1. Li2LuBiS4 (space group C2/m): HSE06@PBE calculated band gap 2.61 eV
2. Sn2SSe(100) (space group Pmn2_1), slab thickness = 6.2 Å: PBEsol calculated lowest direct bandgap 0.945 eV
3. Mg2ZnO3 (space group Immm): LDA calculated lowest direct bandgap 3.448 eV
4. α-LiH2N (space group I-4): PBE calculated widest gap in the density of states around E_F 3.374 eV, calculated occupied-unoccupied gap 3.374 eV
5. Sn2S3Se (space group P3m1), nitrogen dopant on a sulfur site (site 6 of 6), 1 out of 18: PBE0 calculated occupied-unoccupied gap 1.815 eV, largest on-site spin moment 0.602 Bohr magnetons
6. W2CrMoO12 (space group Imm2): PBEsol E_form -1.94 eV per atom
7. CoNiGeSi(010) (space group Pmc2_1), slab thickness = 5.8 Å: r²SCAN (remark: doubtful: it includes the strain energy of another functional's geometry) E_surf 2.32 J m-2
8. Ti2CuAl (space group P4/mmm), neutral copper vacancy, vs. pure elements, 32 atoms/cell: PET-OMat-S (machine-learned potential) energy of formation 1.51 eV
9. FeCo3 (space group P2/m), (100) surface, 8.4 Å film: PBE (remark: doubtful: it includes the strain energy of another functional's geometry) E_surf 2.50 J m-2
10. β-lithium aluminide(110), slab thickness = 9.0 Å: PBE vacuum work function 4.08 eV
11. Hf4N3(11-20) (space group R3m), slab thickness = 6.4 Å: PBE average distance from each atom to its closest neighbor 2.118 Å, extent of the slab's atomic coordinates along the surface normal 4.827 Å, closest atom–atom distance 2.032 Å
12. zincblende mercuric telluride: PET-MAD-S 1.6 (machine-learned potential) B_0 38 GPa; vs lab value: bulk modulus = 42.3 GPa
13. Ta2NbGe6 (space group C222), As substituting for Ge (next to 5 Ge, 3 Nb and 2 Ta), 1 in 24: PBE density of states within about 0.4 eV of the Fermi energy 0.348 states/eV per atom
14. KYF2I2 (space group R3m), selenium dopant on an iodine site (6-fold site), 1 out of 8: PBE+D3(BJ) (remark: doubtful: the moment doesn't fit the electron count, so bands are partly filled on this k-mesh) calculated widest gap in the density of states around E_F 1.093 eV, calculated occupied-unoccupied gap 0.000 eV
15. HfTi2GeO8 (space group Pmmm), neutral titanium vacancy (site 2 of 2), simulation box of 36 atoms: PBEsol mean radial shift ⟨Δr⟩ of the defect's first neighbours (negative if inward) 0.166 Å, maximum host-atom displacement Δr_max 0.231 Å
16. TaMoS4 (space group Pm), sheet, 1 layer: MACE-MPA-0 (machine-learned potential) (remark: doubtful: it includes the strain energy of another functional's geometry) E_form -0.95 eV per atom